Q: What does HSE06 hybrid DFT give for tetragonal Ga₂AlP₃ (I4̄m2, no. 119) (+3% biaxial (001) strain at constant perpendicular cell length)?
A: The calculated electronic band gap is 2.2 eV.

Q: What does DFT (PBEsol) give for tetragonal KIF (I4/mmm, no. 139) (remark: without LO-TO splitting)?
A: The ω_max(Γ) is 291 cm^-1.

Task: estimate the PET-MAD-S 1.6 (machine-learned potential) result for AcKSe2 (R-3m) (-3% biaxial strain in the (0001) plane, other dimensions held).
Answer: energy relative to the unstrained structure 16.96 meV/atom and mean in-plane normal stress in the tension-positive convention -2.816 GPa

Task: estimate the DFT (PBEsol) result for hexagonal InSeF (P6₃mc, no. 186).
Answer: lowest ω_opt(Γ) (< 0 if imaginary) 36.58 cm^-1

Task: estimate the DFT (PBEsol) result for tetragonal Ti₂RuSi₂ (P4/mbm, no. 127).
Answer: formation energy -0.8 eV/atom

Task: estimate the HSE06 hybrid DFT result for ScSbSe (P4/nmm) (+3% uniaxial strain along [001]).
Answer: lowest ω_opt(Γ) (< 0 if imaginary) 48.20 cm^-1

Task: estimate the WC result for trigonal VTiSiC₃ (P3m1, no. 156) (under +1.2% shear between [112̄0] and [11̄00]).
Answer: density of states N(E) averaged over approximately E_F ± 0.2 eV 0.433 states/eV per atom, energy relative to the unstrained structure 0.524 meV/atom and τ_shear 1.203 GPa

Task: estimate the r2SCAN meta-GGA result for orthorhombic BaCaZnSb₂ (Cmc2₁, no. 36).
Answer: density ρ 5.102 g cm⁻³, average nearest-neighbor distance 2.995 angstrom, unit-cell edge length a 4.661 angstrom, b 18.33 angstrom, c-axis length 7.412 angstrom and mean first-shell distance ⟨R⟩ for the Sb site 3.094 angstrom

Q: What does HSE06 hybrid DFT give for rhombohedral CuScSi₂O₆ (R32, no. 155)?
A: The average electron effective mass is 0.80 m0.

Q: What does rigid-ion Morse (force field) give for monoclinic Sc₂O₃ (C2/m, no. 12)?
A: The average volume per atom is 12 Å³ per atom.
In the lab, Sc2O3 (Ia-3) shows a volume of 11.92 Å³/atom (diffraction).

Q: What does r2SCAN meta-GGA give for cubic ordered Hg₀.₂₅Mg₀.₇₅Se (P4̄3m, no. 215)?
A: The unit-cell edge length a is 6.003 angstrom, the density ρ is 4.524 g cm⁻³, the average nearest-neighbor distance is 2.587 angstrom and the avg. distance from Se to its 4 NNs is 2.600 angstrom.

Task: estimate the DFT-LDA result for tetragonal NbAg₂Cu (P4/mmm, no. 123).
Answer: maximum local spin moment 0.000 Bohr magnetons

Task: estimate the r2SCAN meta-GGA result for orthorhombic MgCd₂S₃ (Immm, no. 71).
Answer: calculated minimum direct energy gap 1.224 eV

Task: estimate the r2SCAN meta-GGA result for tetragonal ordered Zn₀.₅Cd₀.₅O (P4/mmm, no. 123) (+2.4% uniaxial strain parallel to [001]).
Answer: average transverse strain -0.788 %

Q: What does PET-OMat-S (machine-learned potential) give for Al2SbAs (P4/mmm)?
A: The K_0 is 60 GPa.

Task: estimate the HSE06+D3(BJ) result for monoclinic ordered GaAlTe₂.₅S₀.₅ (Cm, no. 8) (remark: doubtful: this method may have relaxed the cell to another structure than the given one).
Answer: max. Γ phonon freq. (computed cell) 345.9 cm^-1 and enthalpy of mixing ΔH_mix from the Cmc21 end members GaAlS₃ and GaAlTe₃ 41.78 meV/atom